DFT results

Within DFT (PBEsol), ScO [Pmmn] is found to have a volume per atom of 14.2 A^3/atom.
Within r2SCAN meta-GGA, In2AgAsSe2 [Cc] is found to have a net spin moment of 0.00 μB per atom.
Within r2SCAN+rVV10, GaSb [P4/nmm] is found to have a shear elastic modulus of 12 GPa and an E of 33 GPa. As measured, GaSb (F-43m) has a shear modulus of 34.2 GPa (isotropic average of measured elastic constants). As measured, GaSb (sphalerite, F-43m) has a Young's modulus of 76 GPa.
Within r2SCAN meta-GGA, a (110)-oriented Au3Ag2Ba surface [Cmcm] is found to have a specific surface energy of 0.67 J/m^2.
In2PdSc [I4/mmm] was studied in r2SCAN, for its lowest face, where its γs equals 0.93 J/m^2 and its work function equals 3.94 eV.
InSrP [P4/nmm] was studied in rev-vdW-DF2, where its crystallographic density Dx equals 4.52 g cm⁻³, its formation energy ΔEcp relative to the most competing phases equals 27 meV atom⁻¹ and its density of states at the Fermi level equals 0.26 per eV per atom.
The (010) surface of Sr3Al2O6 [P21/c] was studied in r2SCAN+rVV10, where its semilocal ionization energy equals 4.39 eV and its electron affinity χ from a semilocal functional equals 0.85 eV.
Be2GeSiAs4 [I-4] was studied in derived from HSE06, and from the study of doping limits (r2SCAN, against HSE06's band edges), where its Fermi energy range ΔEF between the two doping limits equals 1.67 eV.
V5C2 [C2/c] was studied in DFT (PBEsol), where its formation energy from the elements equals -0.44 eV/atom.
Li12Na3RbSi4O16 [I4/m] was studied in r2SCAN meta-GGA, where its net spin moment equals 0.00 μB per atom.
Th2S3 [Pnma] was studied in r2SCAN+rVV10 (remark: the magnetic order is undecided), where its maximum on-site magnetic moment equals 0.06 Bohr magnetons, its magnetization equals 0.03 T, its magnitude of the spin polarization at the Fermi level equals 22 % and its energy by which FM order is favored over the best competing order equals 2 meV per magnetic atom.
Within r2SCAN meta-GGA, a (101)-oriented MnHfSi surface [Pnma] (slab: large) is found to have a meta-GGA (r2SCAN) adsorption energy for *F of -2.617 eV.
Within r2SCAN+U, V2HfO6 [C2/m] is found to have a volume per atom of 13.6 A^3/atom.
Within r2SCAN+rVV10, NaGaO2 [Pna21] is found to have a formation energy from the elements of -2.09 eV/atom.
Within r2SCAN meta-GGA, Cd2Ti4N [Fd-3m] is found to have a shear elastic modulus of 57 GPa and an E of 151 GPa.
MnCoNiSn [P4/nmm] was studied in r2SCAN meta-GGA, where its shear elastic modulus equals 73 GPa and its E equals 190 GPa.
Within HSE06 hybrid DFT, Ga7PtFe8Te8O48 [P312] is found to have a formation energy from the elements of -1.34 eV/atom.
Within r2SCAN+rVV10, Hg3CaTe4 [P-43m] is found to have a calculated band-gap energy of 0.42 eV.
Within r2SCAN meta-GGA, Hf2Sc3Si4 [P41212] is found to have a crystallographic density Dx of 6.04 g cm⁻³, a formation energy ΔEcp relative to the most competing phases of 26 meV atom⁻¹, a cohesion energy of 5.66 eV/atom and a density of states at the Fermi level of 0.61 per eV per atom.
Within evGW0, TiBaN2 [P4/nmm] is found to have a calculated band-gap energy of 2.00 eV.
Within HSE06 hybrid DFT, Sc11Ga20RuO48 [F222] is found to have a calculated band-gap energy of 2.70 eV.
Within r2SCAN+rVV10, a (110)-oriented Ga2MgSiN4 surface [Pmn21] (remark: about 0.7 eV more on a face of like energy) is found to have an electron affinity χ from a semilocal functional of 1.94 eV and a semilocal ionization energy of 5.55 eV.
Within a fit to the RPA's screening (on r2SCAN's bands), ZnCdMg2S4 [I-42m] is found to have a screening parameter of 1.22 Å⁻¹.
The (110) surface of Mg2Ir5GeB2 [P4/mbm] (slab: large) was studied in RPBE, where its E_ads of CO (RPBE) equals -1.27 eV.